Calculated properties

Task: estimate the PBEsol result for intermetallic AlRu in Pm-3m (at the lattice parameters of AlNi) (remark: without LO-TO splitting).
Answer: ω_max(Γ) 398 1/cm

Q: What does CHGNet 0.3.0 (machine-learned potential) give for ordered In₀.₅Ga₀.₅P₀.₅Sb₀.₅ in Pmm2 (under biaxial strain of -2.4% in the (001) plane, other dimensions fixed) (remark: doubtful: it relaxed to a cell whose proportions differ from the given one's by over 8%; without LO-TO splitting)?
A: The ω_max(Γ) is 242 1/cm.

Task: estimate the LDA result for intermetallic LiGa₃ in Pm-3m (remark: without LO-TO splitting).
Answer: ω_max(Γ) 328 1/cm

Q: What does PW91 give for ordered In₀.₅Ga₀.₅P₀.₅As₀.₅ in Pmm2 (under biaxial strain of +1% in the (100) plane) (remark: without LO-TO splitting)?
A: The ω_max(Γ) is 308 1/cm.

Task: estimate the PET-OMat-S (machine-learned potential) result for AsBrZn₂ in R3m (applied [0001]–[1-100] shear of +2.25%) (remark: doubtful: it relaxed to a cell whose proportions differ from the given one's by over 8%; without LO-TO splitting).
Answer: ω_max(Γ) 256 1/cm

Task: estimate the rigid-ion Morse (force field) result for Ge₂O₆Ti in C222 (remark: without LO-TO splitting).
Answer: ω_max(Γ) 1038 1/cm

Q: What does PBE give for Cr2FeRuN in P4/mmm (remark: without LO-TO splitting)?
A: The ω_max(Γ) is 684 1/cm.

Task: estimate the LDA result for rock-salt SnSb in Fm-3m (-0.5% uniaxial strain along [001]) (remark: without LO-TO splitting).
Answer: ω_max(Γ) 97 1/cm

Task: estimate the PET-OMat-S (machine-learned potential) result for C₃N₃NbTa₅ in Imm2 (remark: without LO-TO splitting).
Answer: ω_max(Γ) 757 1/cm

Q: What does MACE-MPA-0 (machine-learned potential) give for ordered AlP₀.₅Sb₀.₅ in P-4m2 (at the lattice parameters of Al₂AsSb) (remark: without LO-TO splitting)?
A: The ω_max(Γ) is 333 1/cm.

Task: estimate the PBEsol result for AlH3 in Pnnm (+2% uniaxial strain along [100]) (remark: without LO-TO splitting).
Answer: ω_max(Γ) 1965 1/cm

Task: estimate the PET-MAD-S 1.6 (machine-learned potential) result for potassium lithium aluminum fluoride (K₄LiAlF₈) in C2/m (remark: without LO-TO splitting).
Answer: ω_max(Γ) 669 1/cm

Task: estimate the PET-OMat-S+D3(BJ) (machine-learned potential) result for ordered Sn₀.₇₅Ge₀.₂₅S₀.₅Se₁.₅ in P-3m1 (remark: without LO-TO splitting).
Answer: ω_max(Γ) 327 1/cm

Task: estimate the PET-OMat-S (machine-learned potential) result for intermetallic Fe₂CoZn in P4/mmm (remark: without LO-TO splitting).
Answer: ω_max(Γ) 273 1/cm

Task: estimate the WC result for ordered Mg₀.₅Zn₀.₅O in R3m (remark: without LO-TO splitting).
Answer: ω_max(Γ) 551 1/cm

Q: What does PBEsol give for In2GaSb3 in Imm2 (remark: without LO-TO splitting)?
A: The ω_max(Γ) is 205 1/cm.

Q: What does PBEsol give for intermetallic NiCuAl₂ in P4/mmm (under biaxial strain of +1% in the (100) plane) (remark: without LO-TO splitting)?
A: The ω_max(Γ) is 347 1/cm.

Task: estimate the PBEsol+D3(BJ) result for NaTl-type CdLi (remark: without LO-TO splitting).
Answer: ω_max(Γ) 367 1/cm

Task: estimate the rev-vdW-DF2 result for CdCl₂ (cadmium(II) chloride) in R-3m (remark: without LO-TO splitting).
Answer: ω_max(Γ) 224 1/cm

Task: estimate the PET-OMAD-S (machine-learned potential) result for a 2D sheet of InTe (indium monotelluride) (both in-plane lattice constants changed by -1%) (remark: without LO-TO splitting).
Answer: ω_max(Γ) 203 1/cm

Task: estimate the PET-OMat-S (machine-learned potential) result for AgAlTe₂ (silver aluminium telluride) in Pm (remark: without LO-TO splitting).
Answer: ω_max(Γ) 332 1/cm

Q: What does PBEsol give for ordered Hf₀.₂₅Zr₀.₅Ti₀.₂₅O₂ in I-42m (under biaxial strain of -3% in the (110) plane, other dimensions fixed) (remark: without LO-TO splitting)?
A: The ω_max(Γ) is 761 1/cm.

Task: estimate the LDA result for ZrI₄ (zirconium tetraiodide) in P-43m (remark: without LO-TO splitting).
Answer: ω_max(Γ) 256 1/cm

Task: estimate the MACE-MPA-0 (machine-learned potential) result for cubic perovskite yttrium orthoaluminate in Pm-3m (remark: without LO-TO splitting).
Answer: ω_max(Γ) 745 1/cm

Q: What does r²SCAN give for a sheet of IrBr3 (remark: without LO-TO splitting)?
A: The ω_max(Γ) is 223 1/cm.

Q: What does MACE-MPA-0 (machine-learned potential) give for iron nickel telluride (FeNi₂Te₄) in Fd-3m (remark: without LO-TO splitting)?
A: The ω_max(Γ) is 246 1/cm.

Q: What does LDA give for diamond-cubic germanium (remark: without LO-TO splitting)?
A: The ω_max(Γ) is 290 1/cm.
In the lab, it shows a highest zone-centre phonon of 300 cm⁻¹ (at room temperature, by Raman spectroscopy, on intrinsic Ge).

Task: estimate the PBEsol result for cubic lanthana (under biaxial strain of +2.4% in the (111) plane) (remark: without LO-TO splitting).
Answer: ω_max(Γ) 503 1/cm
In experiments on unstrained La2O3 (P-3m1), the highest zone-centre phonon is 408 cm⁻¹ (single crystal, Raman spectroscopy).

Task: estimate the SevenNet-0 (machine-learned potential) result for intermetallic Ag₂CuIn₃Sn₂ in Pm (remark: doubtful: it relaxed to a cell whose proportions differ from the given one's by over 8%; without LO-TO splitting).
Answer: ω_max(Γ) 150 1/cm

Task: estimate the SevenNet-l3i5 (machine-learned potential) result for intermetallic NiAg in R-3m (+1.5% uniaxial strain parallel to [0001]) (remark: without LO-TO splitting).
Answer: ω_max(Γ) 219 1/cm

Q: What does PET-OMat-S (machine-learned potential) give for strontium manganese rhenium antimonide (Sr₂MnReSb₄) in I-4m2 (remark: without LO-TO splitting)?
A: The ω_max(Γ) is 213 1/cm.

Task: estimate the CHGNet 0.3.0 (machine-learned potential) result for cubic Laves phase Co₂Y in Fd-3m (remark: without LO-TO splitting).
Answer: ω_max(Γ) 136 1/cm